We ran r²SCAN on BiNbO4 in Cc and found that its rigidity modulus is 45 GPa and its Young's modulus (Y) is 118 GPa.
When the rhombohedral BiInF$_6$(01$\bar{1}$2) surface in R$\bar{3}$ (atoms: as cut) is calculated with HSE06, as a correction to r²SCAN+rVV10, the IP_HSE06 is 10.97 eV and the depth of the HSE06 conduction band minimum below the vacuum level is 5.22 eV.
Experiment gives Nd2O2S (P-3m1) a density of 6.22 g/cm³. When trigonal Nd$_2$O$_2$S in P$\bar{3}$m1 is calculated with r²SCAN, the density ρ is 6.27 g cm⁻³ and the energy above the convex hull of competing phases is -128 meV atom⁻¹.
When H in an interstitial position ($\mathrm{H_{i}}$) in orthorhombic Rb$_3$VO$_4$ in Pnma is calculated with r²SCAN, against HSE06's band edges, the donor depth below E$_c$ is 1.77 eV, the acceptor ionisation energy (E$_A$ − E$_V$) is 3.74 eV, the depth of the defect's deepest level from the nearer band edge is 1.77 eV and the defect formation energy of the +1 hydrogen interstitial at the valence band edge with respect to gaseous H$_2$ is -1.99 eV.
Experimentally, LaPtGe (tetragonal, non-centrosymmetric ordered alpha-ThSi2 type, I41md) has a bulk modulus of 144 GPa (300 K, high-pressure synchrotron powder XRD). When LaPtGe in P63/mmc is calculated with r²SCAN, the compression modulus is 103 GPa.
We ran r²SCAN+U+rVV10 on rhombohedral MnCrHfO$_7$ in R$\bar{3}$ (remark: the magnetic order is undecided) and found that its highest magnetic moment on any atom is 2.61 Bohr magnetons, its net magnetization is 0.28 T and its lowest energy among non-FM spin configurations, referenced to FM is 0.0 meV per magnetic atom.
When triclinic CsTaSiS$_5$ in P$\bar{1}$ is calculated with HSEsol, the theoretical direct band gap is 1.63 eV, the theoretical band gap with SOC is 1.63 eV, the density ρ is 4.01 g cm⁻³ and the energy above the convex hull of competing phases is 9 meV atom⁻¹.
When the orthorhombic Ni$_3$Al$_2$Si$_3$(101) surface in Pmmn (treated as non-magnetic) is calculated with r²SCAN, the surface energy per unit area is 1.64 J/m^2.
We ran r²SCAN+rVV10 on Nd7B8C8Te2SeS2 in P1 and found that its average volume per atom is 15.2 Å³/atom.
In experiments on SrS (Fm-3m), the volume is 27.14 Å³/atom (diffraction). We ran r²SCANh on cubic SrS in F$\bar{4}$3m and found that its average volume per atom is 36.9 Å³/atom.
We ran r²SCAN on tetragonal Nb$_2$N$_3$ in P$\bar{4}$m2 and found that its area-averaged γ of the equilibrium crystal shape (ECS) is 1.69 J/m^2, its proportion of the equilibrium particle surface occupied by the dominant facet type is 34 %, its flatness of the equilibrium crystal shape is 1.12, its Wulff shape elongation is 1, its Wadell sphericity of the Wulff polyhedron is 0.94 and its formation energy of a 5-nanometer particle is -0.976 eV per atom.
We ran r²SCAN on orthorhombic PbHgCd$_4$O$_4$(BO$_3$)$_2$ in Pnma and found that its magnetization M is 0.00 μ_B/atom.
We ran r²SCAN+U on GdMo5O8 in P21/c and found that its ΔH$_f$ is -1.99 eV per atom.
We ran r²SCAN on the (10-12) surface of Ti3Ga2N2 in P-3m1 and found that its work function Φ is 3.69 eV.
When orthorhombic ordered Cs$_{0.5}$Rb$_{0.5}$Se in Pmc2$_1$ is calculated with r²SCAN+rVV10, the magnetization M is 0.00 μ_B/atom.
We ran DD-RSH-CAM with spin-orbit coupling on cubic IrAsTe in P2$_1$3 and found that its theoretical VBM–CBM gap is 1.18 eV.
When orthorhombic NaBaLaWO$_6$ in Pnnn is calculated with HSE06, the theoretical VBM–CBM gap is 4.07 eV.
We ran r²SCAN on TaO(AsO4) in P21/c and found that its ΔH$_f$ is -2.22 eV per atom.
When monoclinic GaZrF$_7$ in P2$_1$ is calculated with r²SCAN, the ΔH$_f$ is -3.52 eV per atom.
When trigonal ZrMo$_3$O$_8$ in P3m1 is calculated with r²SCAN, the density ρ is 6.06 g cm⁻³, the energy above the convex hull of competing phases is 41 meV atom⁻¹ and the E$_{coh}$ per atom is 6.25 eV per atom.
When the (11-22) surface of BaPtAs in P-6m2 is calculated with r²SCAN, the work function Φ is 3.26 eV.
When monoclinic SrAs$_3$ in C2/m is calculated with r²SCAN+rVV10, the ΔH$_f$ is -0.75 eV per atom.
When monoclinic Li$_2$H$_3$IO$_6$ in Cm is calculated with r²SCAN+D4, the rigidity modulus is 26 GPa and the Young's modulus (Y) is 68 GPa.
We ran an optimally tuned hybrid (PBE-based, with a spin-orbit correction) on tetragonal BaSrAlTaO$_6$ in P4/nmm and found that its excess of the minimum direct energy gap over E$_g$ as predicted by the optimally tuned hybrid is 0.00 eV.
We ran HSE06 on trigonal LaGeAsO$_6$ in P312 and found that its theoretical VBM–CBM gap is 5.84 eV.
We ran r²SCAN+U on triclinic HgMn$_6$O$_{13}$ in P$\bar{1}$ and found that its ΔH$_f$ is -1.66 eV per atom.
We ran GGA-PBEsol on Hf12N13 in R-3 and found that its average volume per atom is 11.7 Å³/atom.
We ran HSE06 on Tl4Hf3O12 in P-1 and found that its theoretical VBM–CBM gap is 2.52 eV.
When K3GdSc2O6 in C2/m is calculated with r²SCAN, the average volume per atom is 14.6 Å³/atom.
We ran r²SCAN on tetragonal LiNd$_2$I$_3$ in I4/mmm and found that its ΔH$_f$ is -1.16 eV per atom.
We ran r²SCAN on Fe2TaGe in Fm-3m and found that its magnetization M is 0.00 μ_B/atom.
We ran r²SCAN+rVV10 on trigonal BiGaS$_3$ in P$\bar{3}$m1 and found that its compression modulus is 36 GPa.